DFT results

- bixbyite indium oxide, spin polarization neglected: r²SCAN V/N 13.1 Å^3/atom [expt.: In2O3 (Ia-3): volume 12.94 Å³/atom (diffraction)]
- Ca10As6O26 (P-3, No. 147): HSE V/N 13.6 Å^3/atom
- PaRbSb2 (R-3m, No. 166): r2SCAN+rVV10 V/N 37.3 Å^3/atom
- copper indium diselenide (CuInSe2) (P2/m, No. 10): r2SCAN+rVV10 V/N 23.7 Å^3/atom [expt.: CuInSe2 (I-42d): volume 24.29 Å³/atom (diffraction)]
- Ga2InTe3 (C2/m, No. 12): r2SCAN+rVV10 V/N 32.8 Å^3/atom
- Mo2V2O11 (R-3m, No. 166): r2SCAN+rVV10 V/N 13.7 Å^3/atom
- Pt2Ti4B9 (P3m1, No. 156), spin polarization neglected: r²SCAN V/N 9.4 Å^3/atom
- BaZnPO4F (P1, No. 1): r²SCAN V/N 13.9 Å^3/atom
- GaMnO3 (Ibca, No. 73): HSE V/N 10.2 Å^3/atom
- LiSbO2 (C2/c): optB86b-vdW V/N 15.2 Å^3/atom
- MoCeO4Cl (C2/m, No. 12): r²SCAN V/N 19.1 Å^3/atom [expt.: MoCeO4Cl (Pc): volume 15.71 Å³/atom (297 K, diffraction)]
- B5C6N5 (P-6m2, No. 187): r2SCAN+rVV10 V/N 8.8 Å^3/atom
- BiSrRbF6 (Cm, No. 8): r2SCAN+U V/N 17.1 Å^3/atom
- niobium indium carbide (Nb2InC) (P-3m1, No. 164): r²SCAN V/N 16.2 Å^3/atom
- aluminum oxyfluoride (AlOF) (Pmn2_1, No. 31): r²SCAN V/N 9.3 Å^3/atom
- Zr2NaNS2 (P-3m1, No. 164): r²SCAN V/N 16.7 Å^3/atom